Calculated properties

Ba<sub>2</sub>CuGa<sub>7</sub> in Cmm2, Cd<sub>Ga</sub> defect (site 2 of 5), 1 in 21 | HSE12s (remark: doubtful) | density of states within about 0.4 eV of the Fermi level: 0.314 states/eV per atom
Cu<sub>4</sub>Ge<sub>2</sub>Hf<sub>3</sub> in P-62m | PBEsol | formation energy: -0.48 eV per atom
Zr4VCN4 in Cm, Hf substituting for Zr (site 4 of 4), 1 in 12 | PET-OMat-S (machine-learned potential) | substitution energy: -0.02 eV
C40 moly disilicide | r2SCAN | volume: 13.3 Å³ per atom [measured: MoSi2 (I4/mmm): volume = 13.42 Å³/atom (diffraction)]
CuPt<sub>2</sub>Sc<sub>4</sub>Zn, (11-20) thin film, about 9 Å thick ({110} on the underlying cubic axes), with Fe for the outermost Cu | PBEsol | density of states within about 0.2 eV of the Fermi level: 0.821 states/eV per atom
C<sub>2</sub>Ga<sub>2</sub>MoTa<sub>3</sub> in P3m1, Pb<sub>Ga</sub> defect (next to 6 Ga and 6 Ta), 1 in 8 | PBEsol | density of states within about 0.4 eV of the Fermi level: 0.428 states/eV per atom
CuAg3Nb4O12 in P1 | r2SCAN | energy of mixing from CuNbO3 and AgNbO3 in the P21/c structure: 18.96 meV/atom
C<sub>3</sub>Hf<sub>6</sub>N<sub>2</sub>O in C2/m, (100) slab, 20.5 Å film | HSE06 | density of states within about 0.2 eV of the Fermi level: 0.188 states/eV per atom
PdSiSr in P2<sub>1</sub>3, (001) slab, 9.7 Å film | PBEsol | work function: 3.35 eV
MoTa<sub>2</sub>Ti<sub>6</sub> in P-3 | PBEsol | bulk modulus: 143 GPa
AlO<sub>6</sub>TaZr in P4<sub>2</sub>nm, neutral Vac<sub>O</sub> defect (site 3 of 3), 36-atom cell | PBEsol | theoretical widest gap near the Fermi level: 2.173 eV | theoretical gap between filled and empty levels: 0.410 eV
Ir<sub>2</sub>SbSnSr in P4/nmm | PBEsol | density of states within about 0.4 eV of the Fermi level: 0.574 states/eV per atom | shear modulus (Hill average): 38.84 GPa | Young's modulus (Hill average): 105.4 GPa | elastic constant C11: 153.5 GPa | elastic constant C12: 94.30 GPa | elastic constant C13: 105.5 GPa
SrCuInSe3 in P21/m | r2SCAN+D3(BJ)-ATM | mean electron effective mass: 0.18 electron masses
IrPtRh<sub>2</sub> in R-3m, (11-20) slab, 8.1 Å film | r2SCAN | mean distance to the nearest neighbour: 2.601 Å | distance between the film's outermost nuclei: 6.713 Å | shortest distance between two atoms: 2.540 Å
ordered HfTa<sub>0.5</sub>Nb<sub>0.5</sub>Ge in Immm, (001) slab, 14.7 Å film | SevenNet-l3i5 (machine-learned potential) | surface energy: 1.33 J/m²
ordered In<sub>0.8</sub>Ga<sub>0.2</sub>P in I-4m2, (100) slab, 6.1 Å film | r2SCAN | electron affinity: 4.64 eV
CsCl-type ScZn, (110) slab, 4.7 Å film | r2SCAN+D3(BJ)-ATM | work function: 3.72 eV
InAl3B2P6 in P1, neutral Al vacancy (site 2 of 3), 24-atom cell, from the pure elements | r2SCAN+D4 (remark: doubtful: the cell, or its vacuum, may be too small for this result) | formation energy: 3.25 eV
S<sub>2</sub>Se<sub>4</sub>Sn<sub>3</sub> in P-3m1, P<sub>S</sub> defect, 12.5% P | B3LYP | net spin moment of the cell: 1 μB | largest spin moment on one atom: 0.283 μB
PtZn<sub>8</sub> in I4/mmm | PBEsol | lattice constant a: 8.135 Å | lattice constant c: 3.766 Å | density: 9.569 g/cm³ | mean distance to the nearest neighbour: 2.683 Å | mean distance from Zn to its 12 nearest neighbours: 2.695 Å
Ag8Cu, (001) film, about 11 Å thick ({311} on the underlying cubic axes), with Zn for the outermost Ag | PBEsol | density of states within about 0.2 eV of the Fermi level: 0.338 states/eV per atom
CGaNbTi in P6<sub>3</sub>mc, Al<sub>Ga</sub> defect, 25% Al | HSE06 | density of states within about 0.4 eV of the Fermi level: 0.248 states/eV per atom
C<sub>2</sub>Ga<sub>2</sub>MnV<sub>3</sub> in P3m1 | PBEsol+DMFT | largest lasting moment of a d shell in the paramagnet: 1.588 μB | largest instantaneous moment of a d shell: 2.445 μB
CuC<sub>4</sub>N<sub>2</sub>H<sub>4</sub>Cl<sub>2</sub> in C2/m, 2D form, 2 layers | HSE06+D3 | theoretical band gap: 2.98 eV
Al<sub>2</sub>O<sub>3</sub>S<sub>3</sub>Si<sub>2</sub> in P1 | PBEsol | bulk modulus: 100 GPa
Cl<sub>5</sub>Cs<sub>2</sub>Ni in I4mm, (100) slab, 7.2 Å film | r2SCAN | largest spin moment on one atom: 0.853 μB
Mg2Zn2S3Te in Cm | PET-MAD-S 1.6 (machine-learned potential) | shear modulus (Hill average): 24.10 GPa | Young's modulus (Hill average): 63.36 GPa | Poisson's ratio (Hill average): 0.315 | longitudinal speed of sound in a polycrystal: 4.978 km/s | transverse speed of sound in a polycrystal: 2.588 km/s | elastic Debye temperature: 302.1 K
IrRuScTa in F-43m, neutral Vac<sub>Ta</sub> defect, 32-atom cell | r2SCAN | density of states within about 0.4 eV of the Fermi level: 0.620 states/eV per atom
TaTi19Rh12 in I4/mmm | r2SCAN | density of states within about 0.4 eV of the Fermi level: 0.795 states/eV per atom
LaPd4Zn8 in C2/m, Cd substituting for Zn (14-fold site), 1 in 16 | PBEsol | density of states within about 0.4 eV of the Fermi level: 0.459 states/eV per atom
ClO<sub>4</sub>Sb<sub>3</sub> in P2/c, neutral H<sub>i</sub> defect, 32-atom cell, from the pure elements | PET-OMat-S (machine-learned potential) | formation energy: 0.42 eV
BaGa<sub>6</sub>Pd in P4/mmm, neutral Ga<sub>Pd</sub> defect, 32-atom cell | PBEsol | density of states within about 0.4 eV of the Fermi level: 0.280 states/eV per atom